First-principles data

formula  space group  case  theory  remark  result  experimental value
Fe2CoNi  Pmmm  +1% biaxial strain in the (001) plane  LDA  -  longest Fe bond length in the first coordination shell 2.458 Å; strain perpendicular to the (001) plane -0.510 %  -
ScTiBiAlO6  R3  -0.8% biaxial strain in the (0001) plane  GGA-PBEsol  -  lattice parameter along the a axis 5.348 Å  -
Ni3Zn3Ge2  Pm  +1.5% biaxial strain in the (001) plane  LDA  -  calculated band gap 0.00 eV  -
Sc5AlN6  C2/m  -  GGA-PBEsol  -  theoretical density 4.336 g/cm^3; mean nearest-neighbour distance 2.174 Å; lattice parameter along the a axis 13.61 Å; unit-cell parameter b 3.119 Å; length of lattice vector c 6.225 Å; β (conventional cell) 103.2 deg  -
MnZnO2  P3m1  no spin  GGA-PBEsol  doubtful  energy difference ΔE with respect to the ferromagnetically initialised state 1364 meV per Mn atom  -
Cd2ZnTe3  I-4m2  -1% uniaxial strain along [001]  GGA-PBEsol  -  lattice parameter along the a axis 4.498 Å; length of lattice vector c 18.96 Å; theoretical density 5.827 g/cm^3; mean nearest-neighbour distance 2.726 Å; shortest center-to-vertex distance in the Cd coordination polyhedron 2.794 Å; longest Cd bond length in the first coordination shell 2.799 Å  -
A-Gd2O3  -  -2% uniaxial strain along [11-20]  GGA-PBEsol  -  lattice parameter along the a axis 3.727 Å; length of lattice vector c 5.858 Å; theoretical density 8.695 g/cm^3; mean nearest-neighbour distance 2.287 Å; shortest center-to-vertex distance in the O coordination polyhedron 2.224 Å; longest O bond length in the first coordination shell 2.665 Å  unstrained Gd2O3 (Ia-3): density 7.41 g/cm³ (288 to 298 K)
Ga2BP3  Imm2  at 5 GPa  GGA-PBEsol  -  conduction-band effective mass 0.32 m0  -
RuCoSi4  R-3m  -  vdW-DF-cx  -  volume per atom 13.9 Å3/atom  -
NiAgCu2  R3m  -  EAM (force field)  -  elastic stiffness constant C44 26.21 GPa; Poisson's ratio (Voigt–Reuss–Hill average) 0.388; polycrystalline P-wave velocity 4.114 km s⁻¹; transverse sound velocity vt of the polycrystalline aggregate 1.758 km s⁻¹; Debye temperature ΘD from the average sound velocity 249.4 K  -
AuCuGa2O4  P-6m2  -  GGA-PBEsol  -  ΔHf -1.30 eV atom⁻¹  -
AsAl2BN4  Pm  -  GGA-PBEsol  -  conduction-band effective mass 1.10 m0  -
L12 Pt3Ga  Pm-3m  -  GGA-PBEsol  -  volume per atom 14.7 Å3/atom  Pt3Ga (P4/mbm): volume 14.76 Å³/atom (diffraction)
Fe3CoNi8  Pmmm  -  GGA-PBEsol  -  DOS within ~0.4 eV of EF 0.839 states/eV per atom; spin polarisation near the Fermi level -54.01 %; largest local spin magnetic moment μ_spin 2.803 Bohr magnetons  -
hcp Al  P63/mmc  started as hcp  GGA-PBEsol  -  DOS within ~0.2 eV of EF 0.425 states/eV per atom; G_VRH 22.60 GPa; aggregate Young's modulus Y (VRH) 61.93 GPa; total energy with respect to the face-centered cubic phase 32.69 meV per atom  Al (Fm-3m): shear modulus 26 GPa (typical value); Al (fcc, Fm-3m): Young's modulus 72 GPa (293 K)
HfSn3O8  P-4m2  -  GGA-PBEsol  -  ΔHf -2.13 eV atom⁻¹  -